Simulation summary

We ran r2SCAN+rVV10 on Na2CuP (Cmcm) and found that its theoretical band gap is 0.8 eV.
We ran HSE on Ti8Nd6O25 (P-1) (remark: 4f levels left out) and found that its theoretical direct gap E_g^dir is 3.84 eV.
We ran phonons alone in PBEsol, at 300 K on Al2NiLi (Fm-3m) and found that its electronic mean free path ℓ at T = 300 K is 21.5 nm.
When Mg2PdP (Fm-3m) is calculated with r²SCAN, the density is 4.72 g/cm³, the decomposition energy ΔE_d (compound minus competing phases) is 342 meV per atom, the cohesion energy is 3.15 eV atom⁻¹ and the density of states at the Fermi level is 0.36 per eV per atom.
When Bi7K2 (P-3m1) is calculated with r²SCAN, the average volume per atom is 37 Å^3/atom.
When AcLiSb2Se (P4/nmm) is calculated with r2SCAN+rVV10, the decomposition energy ΔE_d (compound minus competing phases) is 36 meV per atom and the density of states at the Fermi level is 0.32 per eV per atom.
We ran r2SCAN+rVV10 on Pd4CsSi4 (I4/m) and found that its average volume per atom is 18 Å^3/atom.
We ran vdW-DF3-opt2 on bismuth arsenide (R3m) and found that its average volume per atom is 28 Å^3/atom.
We ran r²SCAN on Sr4SnO6 (R-3c) and found that its formation energy is -2.7 eV atom⁻¹.
When Pb3Zr5P (P6_3/mcm) is calculated with PBEsol, quasi-harmonic to first order, the DFT-PBEsol average linear TEC in the range 300–1000 K is 10.2 ppm/K, the direction-averaged linear CTE at 300 K from PBEsol is 9.7 ppm/K, the mode-averaged Grüneisen parameter at 300 K calculated with the PBEsol functional is 1.71 and the isochoric thermal pressure coefficient at 300 K calculated with the PBEsol functional is 3.19 MPa/K.
We ran HSE on sodium bismuth titanate (P4mm) and found that its theoretical direct gap E_g^dir is 4.21 eV. When Na0.5Bi0.5TiO3 (alloy, R3c) is measured, the optical gap is 3.03 eV (ceramic, direct-gap Tauc extrapolation, UV-visible Tauc plot).
We ran r²SCAN on RuCuBe2 (Fm-3m) and found that its density is 7.61 g/cm³, its decomposition energy ΔE_d (compound minus competing phases) is 71 meV per atom, its cohesion energy is 4.70 eV atom⁻¹ and its density of states at the Fermi level is 0.26 per eV per atom.
We ran Boltzmann equation in r2SCAN on PbNiCe (F-43m) (temperature: 300) and found that its mean κ_lat at T = 300 K obtained by solving the phonon Boltzmann equation with r2SCAN force constants is 7.31 W m-1 K-1.
When Pd2Th2Y (R-3) is calculated with r²SCAN (remark: the magnetic order is undecided), the site magnetic moment (max.) is 0.09 μ_B, the μ_0M_s is 0.05 T, the modulus of the electron spin polarization P(E_F) is 4 % and the energy gain of the FM state over the most stable alternative spin configuration is 2 meV per magnetic atom.
We ran Boltzmann equation in PET-MAD, on a structure that the potential relaxed and DFT didn't on KTa(BO3)2 (R-3) (temperature: 300) and found that its mean lattice thermal conductivity κ_L at 300 K (BTE, machine learning potential) is 2.72 W m-1 K-1, its lattice contribution to the thermal conductivity at 300 K, maximum over all directions (Boltzmann transport, machine-learnt potential) is 3.56 W m-1 K-1, its phonon thermal conductivity κ_ph in the direction where it is lowest, from the Boltzmann equation with an ML potential at 300 K is 1.02 W m-1 K-1, its κ_L anisotropy (max/min) at 300 K from the phonon BTE with an ML potential is 3.50, its Tr(κ_L)/3 of the isotope-pure crystal at 300 K from the phonon Boltzmann equation with an ML interatomic potential is 2.74 W m-1 K-1 and its mean ratio of phonon linewidth to phonon frequency at 300 K from the Boltzmann equation with MLIP force constants is 3.8 %.
We ran r²SCAN on ScRh3H4 (Pm-3m) and found that its density is 8.80 g/cm³, its cohesion energy is 4.09 eV atom⁻¹ and its density of states at the Fermi level is 0.348 per eV per atom.
When Mn2TiB4 (Immm) is calculated with r²SCAN, the site magnetic moment (max.) is 2.35 μ_B, the μ_0M_s is 0.90 T, the modulus of the electron spin polarization P(E_F) is 2 % and the energy gain of the FM state over the most stable alternative spin configuration is 24 meV per magnetic atom.
When mercuric iodide (Pnma) is calculated with r²SCAN, the electron band mass is 0.25 mₑ. Experimentally, HgI2 (phase not stated) has an electron mass of 0.37 m_e (single crystal, in the basal plane, 1.2 K, cyclotron resonance).
When ZrCuS2 (P3m1) is calculated with r²SCAN, the bandwidth of hyperbolic dispersion is 0.09 eV, the chroma C* is 8, the L* is 62, the redness (a*) is 0.00, the color coordinate b* is 8 and the smallest principal plasma frequency ħω_p is 2.61 eV.
When LiAlO2 (I41/amd) is calculated with r²SCAN, the formation energy is -2.9 eV atom⁻¹. As measured, LiAlO2 (P41212) has a formation enthalpy of -1190 kJ/mol (298 K, Kubaschewski's thermochemical tables).
We ran r2SCAN+rVV10 on Sr2AuBi (Fm-3m) and found that its formation energy is -1.0 eV atom⁻¹.
We ran r2SCAN+rVV10 on kesterite-type ZnAg2GeSe4 and found that its net magnetization is 0.0 μ_B/atom.
When TiOF (P21/c) is calculated with r2SCAN+rVV10, the formation energy is -3.4 eV atom⁻¹.
We ran r²SCAN on tetragonal cesium perrhenate (I4_1/a) and found that its density is 4.95 g/cm³, its decomposition energy ΔE_d (compound minus competing phases) is -200 meV per atom and its cohesion energy is 5.32 eV atom⁻¹. As measured, CsReO4 (orthorhombic H0_4, Pnma) has a density of 4.99 g/cm³.